crystal & space group & system & observed & functional & remark & electron work function [eV] \\
\hline
WN (tungsten mononitride) & P6$_{3}$/mmc, No. 194 & (10$\bar{1}$0) facet, slab thickness = 7.3 Å & WN (phase not stated): work function = 5 eV (capacitor top electrode material) & DFT-PBEsol & - & 4.91 \\
C (carbon) & R$\bar{3}$m, No. 166 & ultrathin sheet, 1 layer thick & C (graphene, P63/mmc): work function = 4.6 eV (monolayer) & DFT-HSE06 & doubtful & 4.29 \\
NaTl-type LiZn(111) surface & - & slab thickness = 14.2 Å & - & DFT-PBE & - & 2.94 \\
NiAs-type nickel(II) telluride(11$\bar{2}$0) surface & - & slab thickness = 6.0 Å & - & DFT-PBEsol & - & 4.70 \\
ordered NiGe$_{0.5}$Si$_{0.5}$(010) surface & P2$_{1}$/m, No. 11 & slab thickness = 6.8 Å & - & DFT-PBEsol & - & 4.49 \\
CoSi$_{2}$ (cobalt disilicide) & - & (111)-oriented film, around 12 Å in thickness & - & DFT-PBE & - & 5.00 \\
ordered Hf$_{0.5}$Zr$_{0.5}$N(010) surface & C2/m, No. 12 & slab thickness = 6.5 Å & - & DFT-PBE & - & 3.27 \\
HfSnS$_{2}$Se$_{2}$ & Pm, No. 6 & ultrathin sheet, 1 layer thick & - & optB88-vdW & - & 6.22 \\
NiAl2 & C2/m & (100) surface, 12.6 Å film & - & DFT-PBEsol & - & 4.46 \\
face-centered cubic copper(111) surface & - & slab thickness = 4.2 Å & work function = 4.94 eV (single crystal, (111) face, clean surface) & PBE+D3 & - & 4.79 \\
HfMoC(11$\bar{2}$0) surface & P3m1, No. 156 & slab thickness = 4.7 Å & - & DFT-PBE & - & 3.41 \\
PtNi2 & Immm & (100) surface, 4.0 Å film & - & vdW-DF-C09 & - & 4.56 \\
HfTe$_{2}$ (hafnium ditelluride) & - & neutral tellurium vacancy in a sheet, 36-atom supercell & - & DFT-PBE & - & 4.54 \\
Ta5NbN6 & P-62m & (10-10) surface, 13.5 Å film & - & DFT-r2SCAN & - & 4.63 \\
PdNb$_{2}$S$_{6}$ & - & ultrathin sheet & - & DFT-r2SCAN & - & 5.67 \\
Pt$_{2}$Ni$_{3}$Cu & - & (001)-oriented film, ~12 Å slab cut parallel to {101} of the tetragonal parent structure, with Pd occupying the outermost Ni sites & - & RPBE & doubtful & 5.15 \\